First-principles data

crystal, space group, system, method, remark, result, observed
Sn2SSe3, P-3m1, +1.5% biaxial strain in the (0001) plane, PBE+D3(BJ), -, lattice constant a 3.855 Å; lattice constant c 23.41 Å; density 5.582 g/cm³; mean distance to the nearest neighbour 2.703 Å; shortest distance from S to its first shell of neighbours 2.643 Å; longest distance from S to its first shell of neighbours 2.643 Å, -
tetragonal O5SnW, #107, -, PET-OMat-S (machine-learned potential), -, volume 19.3 Å³/atom, -
hexagonal CdHfIn2O6, #187, -, vdW-DF2, -, density of states within about 0.2 eV of the Fermi level 0.105 states/eV per atom, -
tetragonal AsMoSi, #129, -, PBE, without LO-TO splitting, highest zone-center phonon frequency 438 cm-1, -
4H-S2Sn, #186, -, PET-MAD-S 1.6+D3(BJ) (machine-learned potential), -, volume 23.0 Å³/atom, -
orthorhombic Cl2Mg, #58, -, PBEsol, -, volume 21.3 Å³/atom, Cl2Mg (P-3m1): volume = 22.68 Å³/atom (diffraction)
ScSbSeTe2, -, sheet, PBE, doubtful, electron affinity 4.97 eV, -
tetragonal HfS4Ti, #141, -, PBE, without LO-TO splitting, highest zone-center phonon frequency 477 cm-1, -
CsCl-type AuMg, -, -, revPBE, -, volume 18.5 Å³/atom, volume = 17.31 Å³/atom (diffraction)
Y2ScAlN4, P2/m, -, PET-MAD-S 1.6 (machine-learned potential), -, bulk modulus 175 GPa, -
trigonal CoNi2Si3Zr3, #156, -3% biaxial strain in the (0001) plane, PBE, doubtful, longest distance from Si to its first shell of neighbours 2.905 Å, -
trigonal Mg3Sb2, #164, -, LDA, -, shear modulus (Hill average) 20.94 GPa; Young's modulus (Hill average) 54.78 GPa; elastic constant C11 83.15 GPa; elastic constant C12 42.76 GPa; elastic constant C13 23.98 GPa; elastic constant C33 82.58 GPa, "shear modulus = 15.7 GPa (resonant ultrasound spectroscopy), Young's modulus = 41 GPa (approximate value)"
SiGe9, Imm2, -0.5% biaxial strain in the (100) plane, SevenNet-l3i5 (machine-learned potential), -, volume 23.2 Å³/atom, -
rhombohedral FeLa2O6Ti, #148, -, LDA, -, density of states within about 0.2 eV of the Fermi level 0.342 states/eV per atom; spin polarisation near the Fermi level -100 %; largest spin moment on one atom 3.693 μB, -
rhombohedral Hf3N5V2, #166, +1% uniaxial strain along [0001], PBE, -, mean transverse strain -0.355 %, -
FeMnP2Se6, -, sheet, optB86b-vdW, -, work function 4.87 eV, -
Sn2CGe, Pmm2, -, r²SCAN, -, density of states within about 0.2 eV of the Fermi level 0.394 states/eV per atom; mean Fermi velocity 6.601 10⁵ m/s, -
trigonal CdSe2Zn, #156, -, r²SCAN, -, shear modulus (Hill average) 20.35 GPa; Young's modulus (Hill average) 54.53 GPa; energy relative to the R3m structure 2.27 meV/atom; Poisson's ratio (Hill average) 0.340; longitudinal speed of sound in a polycrystal 3.921 km/s, -
O2PbSn, -, "sheet, +2% uniaxial strain in its plane, at right angles to a shortest lattice vector, other dimensions held", MS2, -, mean electron effective mass 0.48 m_e, -
Sn5Ge3Si2, Cm, +0.5% biaxial strain in the (001) plane, GFN1-xTB (tight binding), -, volume 28.1 Å³/atom, -
O5V2, -, sheet, LDA, -, ionization energy 9.10 eV, -
monoclinic Ge2Si2V3W, #6, -, PBEsol, -, density of states within about 0.2 eV of the Fermi level 0.659 states/eV per atom, -
orthorhombic Co3Fe, #65, -, MACE-MPA-0 (machine-learned potential), -, volume 11.2 Å³/atom, -
tetragonal Co2GeLaSi, #107, -, PBE, without LO-TO splitting, highest zone-center phonon frequency 368 cm-1, -